DFT results

* N₂NbRu [P3̄m1, trigonal]: DFT-r2SCAN (remark: without LO-TO splitting) top optical phonon 654 cm⁻¹
* hcp hafnium [P6₃/mmc, hexagonal], sheared by +3% between the [0001] and [112̄0] axes: DFT-PBEsol (remark: without LO-TO splitting) top optical phonon 107 cm⁻¹
* Si2As2O [Cmc21]: DFT-PBE (remark: without LO-TO splitting) top optical phonon 829 cm⁻¹
* HfOSi [P4/nmm, tetragonal]: PET-OMAD-S (machine-learned potential) (remark: without LO-TO splitting) top optical phonon 534 cm⁻¹
* ScInAlN3 [P3m1], +3% uniaxial strain along [0001]: PET-OMat-S (machine-learned potential) (remark: without LO-TO splitting) top optical phonon 626 cm⁻¹
* LaZn [Pm3̄m, cubic], -0.5% isotropic strain within the (110) plane: DFT-PBEsol (remark: without LO-TO splitting) top optical phonon 126 cm⁻¹
* pyrite iron disulfide, under 10 GPa pressure: DFT-PBEsol (remark: without LO-TO splitting) top optical phonon 474 cm⁻¹ [lab value: FeS2 (pyrite, cubic, Pa-3) at ambient pressure: highest zone-centre phonon = 430 cm⁻¹ (single crystal, 300 K, micro-Raman)]
* layered LiCoO2 [R-3m]: PET-OMAD-S (machine-learned potential) (remark: without LO-TO splitting) top optical phonon 593 cm⁻¹ [lab value: highest zone-centre phonon = 595 cm⁻¹ (rhombohedral layered, Raman spectroscopy)]
* Al₂GaN₄Sc [P4̄2m, tetragonal], (001)-plane biaxial strain: +3.6%, cell clamped out of plane: PW91 (remark: without LO-TO splitting) top optical phonon 642 cm⁻¹
* RuZr3N4 [I4/mmm]: DFT-PBEsol (remark: without LO-TO splitting) top optical phonon 581 cm⁻¹
* AgAl₃ [Pm3̄m, cubic]: PET-OMAD-S (machine-learned potential) (remark: without LO-TO splitting) top optical phonon 274 cm⁻¹
* AlBNP [P3m1, trigonal], -1.5% axial strain along [11̄00] at fixed cross-section: DFT-PBEsol (remark: without LO-TO splitting) top optical phonon 863 cm⁻¹
* silver gallium telluride [I4̄2d, tetragonal]: DFT-PBEsol (remark: without LO-TO splitting) top optical phonon 200 cm⁻¹
* TaTiW₂ [P4mm, tetragonal]: DFT-r2SCAN (remark: without LO-TO splitting) top optical phonon 276 cm⁻¹
* C₂HfSi [P4̄m2, tetragonal]: DFT-PBEsol (remark: without LO-TO splitting) top optical phonon 747 cm⁻¹
* Nb₃W [P4/mmm, tetragonal]: DFT-r2SCAN (remark: without LO-TO splitting) top optical phonon 237 cm⁻¹